{"compound": "cubic Cs2KCrCl6", "space_group": "Fm-3m, no. 225", "method": "r²SCAN+U+rVV10", "ΔE_hull [meV per atom]": 0.0, "theoretical density [g/cc]": 3.21}
{"compound": "triclinic C26H31N3O6", "space_group": "P1, no. 1", "method": "r²SCAN+rVV10", "hole effective mass mh* at 15° to the [110] axis [m₀]": 13, "mh* (15° from c*) [m₀]": 15}
{"compound": "CaAuInGa", "space_group": "C2/m", "method": "DFT (r2SCAN)", "single-crystal elastic constant C44 [GPa]": 52.8, "single-crystal elastic constant C55 [GPa]": 44.7, "single-crystal elastic constant C66 [GPa]": 31.2, "single-crystal elastic constant C15 [GPa]": -1.4, "single-crystal elastic constant C25 [GPa]": 5.2, "single-crystal elastic constant C35 [GPa]": 5.4}
{"compound": "tetragonal YPd15Bi4", "space_group": "P4/mmm, no. 123", "method": "DFT (r2SCAN)", "interband contribution to ε2 at 3 eV": 13, "interband contribution to ε2 at 5 eV": 8.1}
{"compound": "SrPdF5", "space_group": "C2/c", "method": "r²SCAN shifted to the HSE06 gap", "nb(589 nm)": 1.60, "refractive index at 589 nm normal to the bc plane": 1.62, "nc(589 nm)": 2.43}
{"compound": "TaV2Mn3", "space_group": "P4/mmm", "method": "DFT (r2SCAN)", "L* (CIELAB colour)": 79, "colour parameter a*": -1, "b*": 3, "chroma (C*ab)": 3}
{"compound": "orthorhombic Ti3V3Ir2", "space_group": "Pmm2, no. 25", "method": "DFT (r2SCAN)", "N(EF) including spin-orbit coupling [per eV per atom]": 0.71, "spin-orbit-corrected cohesive energy E_coh [eV atom⁻¹]": 5.66}
{"compound": "tetragonal Ni2RuRh", "space_group": "I-4m2, no. 119", "method": "DFT (r2SCAN)", "remark": "metallic, and in good metals electrons carry most of the heat", "ratio of bulk modulus to shear modulus": 2.04, "compressional wave velocity [km/s]": 6.39, "shear wave velocity [km/s]": 3.48, "average sound speed v_avg [km/s]": 3.88, "Debye temperature TD [K]": 504, "minimum lattice thermal conductivity κ_min [W m-1 K-1]": 1.4}
{"compound": "orthorhombic CaV2O5", "space_group": "Pmmn, no. 59", "method": "r²SCAN+U shifted to the HSE06 gap", "long-wavelength index of refraction": 1.99, "ε_inf": 3.96, "refractive index at a wavelength of 589 nm": 2.04, "double refraction at long wavelengths": 0.169, "589 nm birefringence": 0.170, "Abbe number Vd": 26}
{"compound": "monoclinic Hg2PuO5", "space_group": "C2/c, no. 15", "method": "DFT (r2SCAN)", "number of 5d electrons per mercury atom in filled states": 9.8, "band center ε_5d − E_VBM of occupied Hg states [eV]": -5.66, "number of 6d electrons per plutonium atom in filled states": 1.6, "band center ε_6d − E_VBM of occupied Pu states [eV]": -4.03, "number of 5f electrons per plutonium atom in filled states": 4.9, "band center ε_5f − E_VBM of occupied Pu states [eV]": -1.76}
{"compound": "monoclinic Mg8NiGa2", "space_group": "C2/m, no. 12", "method": "DFT (r2SCAN)", "remark": "metallic, and in good metals electrons carry most of the heat", "ratio of bulk modulus to shear modulus": 1.89, "compressional wave velocity [km/s]": 5.33, "shear wave velocity [km/s]": 2.97, "average sound speed v_avg [km/s]": 3.31, "Debye temperature TD [K]": 367, "minimum lattice thermal conductivity κ_min [W m-1 K-1]": 0.87}
{"compound": "monoclinic Bi2MgPdO6", "space_group": "P21/c, no. 14", "method": "DFT (r2SCAN)", "pressure derivative of the band gap [meV/GPa]": 7.0, "calculated bandgap volume deformation potential αV [eV]": -0.68, "calculated rate of change of the minimum vertical gap with the natural logarithm of volume [eV]": 0.18, "hydrostatic bulk modulus [GPa]": 97.6}
{"compound": "ThCo2Si2", "space_group": "I4/mmm", "method": "DFT (r2SCAN)", "L* (CIELAB colour)": 70, "colour parameter a*": -1, "b*": -1, "chroma (C*ab)": 2}
{"compound": "VAuGa", "space_group": "P4/nmm", "method": "DFT (r2SCAN)", "real part ε1 of the complex permittivity for 633 nm light": 11, "absorptive part ε2 of the complex permittivity for 633 nm light": 25}
{"compound": "monoclinic PdAg2Au8", "space_group": "C2/m, no. 12", "method": "DFT (r2SCAN)", "volume [Å3/atom]": 17.2}
{"compound": "LiYPt2Ga2", "space_group": "P-3m1", "method": "DFT (r2SCAN)", "Y-4d N(EF) per eV per Y atom": 0.55, "Pt-5d N(EF) per eV per Pt atom": 0.24, "Ga-4s N(EF) per eV per Ga atom": 0.050, "Ga-4p N(EF) per eV per Ga atom": 0.53}
{"compound": "trigonal PbPdIrO6", "space_group": "P-31c, no. 163", "method": "r²SCAN shifted to the HSE06 gap", "long-wavelength index of refraction": 4.11, "ε_inf": 16.9, "refractive index at a wavelength of 589 nm": 2.88, "double refraction at long wavelengths": 0.810, "589 nm birefringence": 1.843, "energy at which direct absorption first reaches 1 per micrometre [eV]": 0.71}
{"compound": "rhombohedral AgScTe2", "space_group": "R3m, no. 160", "method": "r²SCAN+rVV10", "DOS effective mass md* of the conduction band [m₀]": 1.8, "effective DOS Nc (T = 300 K) [per cm³]": 6.1e+19, "energy separation between the two lowest conduction bands [eV]": 1.27, "hole eff. mass [m₀]": 0.33, "mdh* [m₀]": 0.60, "300 K effective density of valence-band states NV [per cm³]": 1.2e+19}
{"compound": "MnRh5Se8", "space_group": "F-43m", "method": "DFT (r2SCAN)", "ratio of bulk modulus to shear modulus": 2.72, "compressional wave velocity [km/s]": 4.45, "shear wave velocity [km/s]": 2.21, "average sound speed v_avg [km/s]": 2.48, "Debye temperature TD [K]": 271, "minimum lattice thermal conductivity κ_min [W m-1 K-1]": 0.66}
{"compound": "orthorhombic Sr(NO3)2", "space_group": "Fdd2, no. 43", "method": "DFT (r2SCAN)", "pressure derivative of the band gap [meV/GPa]": -8.0, "calculated bandgap volume deformation potential αV [eV]": 0.29, "calculated rate of change of the minimum vertical gap with the natural logarithm of volume [eV]": 0.30, "hydrostatic bulk modulus [GPa]": 35.9, "observed": "Sr(NO3)2 (phase not stated): bulk modulus = 33.7 GPa (293 K, from single-crystal elastic constants)"}
{"compound": "Cu2ScInO4", "space_group": "P-3m1", "method": "DFT (r2SCAN)", "mean Cu Bader volume [Å^3]": 16.8, "mean Sc Bader volume [Å^3]": 8.6, "mean In Bader volume [Å^3]": 11.5, "mean O Bader volume [Å^3]": 13.0}
{"compound": "Rb2KCdF5", "space_group": "Immm", "method": "DFT (r2SCAN)", "dNN(Cd–F) [Å]": 2.16, "dNN(Rb–F) [Å]": 2.72, "dNN(K–F) [Å]": 3.13}
{"compound": "orthorhombic UTeO5", "space_group": "Pbcm, no. 57", "method": "r²SCAN+rVV10", "volume [Å3/atom]": 13.9, "observed": "volume = 15.30 Å³/atom (diffraction)"}
{"compound": "monoclinic Y4Fe4Ga", "space_group": "C2/m, no. 12", "method": "DFT (r2SCAN)", "number of 4d electrons per yttrium atom in filled states": 2.1, "occupied Y 4d band center relative to the Fermi level [eV]": -1.68, "number of 3d electrons per iron atom in filled states": 6.8, "occupied Fe 3d band center relative to the Fermi level [eV]": -2.27, "number of 4s electrons per gallium atom in filled states": 1.2, "occupied Ga 4s band center relative to the Fermi level [eV]": -6.72}